{"formula": "IrCo", "sg": "I41/amd", "xc": "PET-OMat-S (machine-learned potential)", "volume [Å³ per atom]": 12.6}
{"formula": "Hf5C4O", "sg": "Immm", "xc": "GGA-PBEsol", "density of states within about 0.2 eV of the Fermi energy [states/eV per atom]": 0.188, "Hill shear modulus [GPa]": 182.5, "E_VRH [GPa]": 437.4, "Hill-averaged Poisson ratio": 0.199, "vL (polycrystal) [km s⁻¹]": 6.090, "transverse elastic wave velocity in the polycrystal [km s⁻¹]": 3.735}
{"formula": "Ti2MnFe", "sg": "P4/mmm", "case": "P4/mmm order with 33% unlike pairs", "xc": "PET-OMat-S (machine-learned potential)", "volume [Å³ per atom]": 13.1}
{"formula": "Be6CdHgTe8", "sg": "F-43m", "xc": "GGA-PBEsol", "single-crystal elastic constant C44 [GPa]": 35.07, "50th-percentile optical transition energy [eV]": 4.620, "Hill-averaged Poisson ratio": 0.280, "vL (polycrystal) [km s⁻¹]": 4.009, "transverse elastic wave velocity in the polycrystal [km s⁻¹]": 2.216, "Debye temperature ΘD from the average sound velocity [K]": 251.5}
{"formula": "pyrochlore indium disilicate", "case": "at 10 GPa", "experiment": "In2Si2O7 (C2/m) at ambient pressure: volume = 11.89 Å³/atom (300 K, diffraction)", "xc": "PET-OMat-S (machine-learned potential)", "volume [Å³ per atom]": 9.5}
{"formula": "ZnRhTe", "sg": "F-43m", "case": "-2.4% biaxial strain in the (110) plane", "xc": "PET-OMAD-S (machine-learned potential)", "E(ε) − E(0) [meV per atom]": 7.058, "average in-plane normal stress (+ tensile, − compressive) [GPa]": -2.806}
{"formula": "SnSi3O8", "sg": "C2", "xc": "MACE-MPA-0 (machine-learned potential)", "Hill shear modulus [GPa]": 22.08, "E_VRH [GPa]": 53.22, "Hill-averaged Poisson ratio": 0.205, "vL (polycrystal) [km s⁻¹]": 4.696, "transverse elastic wave velocity in the polycrystal [km s⁻¹]": 2.860, "Debye temperature ΘD from the average sound velocity [K]": 366.1}
{"formula": "GaAlNBi", "sg": "Pmn21", "case": "+3.6% biaxial strain in the (010) plane, other dimensions held", "xc": "HSE06+D3(BJ)", "calculated energy gap [eV]": 0.00}
{"formula": "In5C3N", "sg": "P63mc", "case": "-1.5% biaxial strain in the (10-10) plane", "xc": "GGA-PBEsol", "volume [Å³ per atom]": 16.2}
{"formula": "Cs4Pb4I3Cl9", "sg": "Pm", "case": "+2% biaxial strain in the (100) plane", "xc": "GGA-PBEsol", "electron effective mass [mₑ]": 0.81}
{"formula": "BaSrH2Br4", "sg": "P1", "case": "P1 order with 50% unlike pairs", "xc": "r²SCAN", "formation enthalpy [eV/atom]": -1.93}
{"formula": "Ta2Ag9Ni", "sg": "I4/mmm", "case": "I4/mmm order with 67% unlike pairs", "xc": "MACE-MPA-0 (machine-learned potential)", "K0 [GPa]": 109}
{"formula": "ZrAs2O6F2", "sg": "P-3m1", "case": "-2.4% uniaxial strain along [0001]", "xc": "GW (G0W0@HSE06)", "calculated smallest direct gap [eV]": 7.362}
{"formula": "W6AgSe8", "sg": "R-3", "case": "on the lattice of Cr6AgSe8", "xc": "SevenNet-l3i5 (machine-learned potential)", "Hill shear modulus [GPa]": 19.37, "E_VRH [GPa]": 54.54, "single-crystal elastic constant C11 [GPa]": 102.1, "single-crystal elastic constant C12 [GPa]": 67.46, "single-crystal elastic constant C13 [GPa]": 97.99, "single-crystal elastic constant C33 [GPa]": 290.6}
{"formula": "C17H22B10", "sg": "P-1", "xc": "rVV10", "remark": "doubtful: the cell isn't fully relaxed", "harmonic mean of the directional hole effective masses [mₑ]": 4.850}
{"formula": "HfPt2Se5Te", "sg": "P3m1", "case": "-1.5% biaxial strain in the (0001) plane", "xc": "HSE06", "calculated energy gap [eV]": 0.00}
{"formula": "Ta2Co", "sg": "I4/mcm", "case": "-3% uniaxial strain along [110]", "xc": "r²SCAN", "mean strain normal to the load axis [%]": 1.224}
{"formula": "TiNi2Al", "sg": "P4/mmm", "xc": "HSE06", "formation enthalpy [eV/atom]": -0.53}
{"formula": "TaNbAs2", "sg": "Cm", "xc": "GGA-PBEsol", "density of states within about 0.2 eV of the Fermi energy [states/eV per atom]": 0.514}
{"formula": "MoSbF6", "sg": "R-3", "xc": "GGA-PBEsol", "formation enthalpy [eV/atom]": -2.18}
{"formula": "Nb3CrC3", "sg": "R3m", "xc": "r²SCAN", "formation enthalpy [eV/atom]": -0.51}
{"formula": "MgHg7S5Se3", "sg": "P3m1", "xc": "r²SCAN", "remark": "doubtful", "formation enthalpy [eV/atom]": -0.37}
{"formula": "Y4PtGa3", "sg": "Imm2", "case": "at 1 GPa", "xc": "HSE06", "volume [Å³ per atom]": 23.3}
{"formula": "MnAl", "sg": "Pm-3m", "case": "spins parallel", "xc": "LDA", "volume [Å³ per atom]": 11.9}